Calculated properties

Crystal  Symmetry  expt.  Theory  Volume per atom [Å^3/atom]
CoPaLi2H8  P2/m, No. 10  -  r2SCAN  8.0
La4BaS6  Cmcm, No. 63  -  r2SCAN+rVV10  27.6
TaCs2SeBr5  I4mm, No. 107  -  r2SCAN+rVV10  33.7
Sn3Zn2Ba3  Cmcm, No. 63  -  r2SCAN  33.7
P4O3S6  P2_1/m, No. 11  -  r2SCAN+rVV10  21.0
Zr3Sc  P6_3/mmc, No. 194  -  r2SCAN  23.6
Al4FeCr  P4/mmm, No. 123  -  r2SCAN  13.3
AcLi2KI6  R3, No. 146  -  r2SCAN+rVV10  38.7
Al3Au6Y2  R-3c, No. 167  -  r2SCAN  19.2
TbLa2Cs3S6  C2/m, No. 12  -  r2SCAN+rVV10  31.1
Y4PtSe3  Cmmm  -  r2SCAN  24.5
Sn2CaSrO6  Pmc2_1, No. 26  -  r2SCAN  12.8
TiW4Si10  I4/mmm  -  r2SCAN  13.5
Hf3MoAl8  R3m  -  r2SCAN  16.5
Ga4Ti3Zr2  P2_1/c, No. 14  -  r2SCAN  17.6
RhLaAs  P-6m2, No. 187  RhLaAs (I41md): volume = 21.84 Å³/atom (diffraction)  r2SCAN  22.0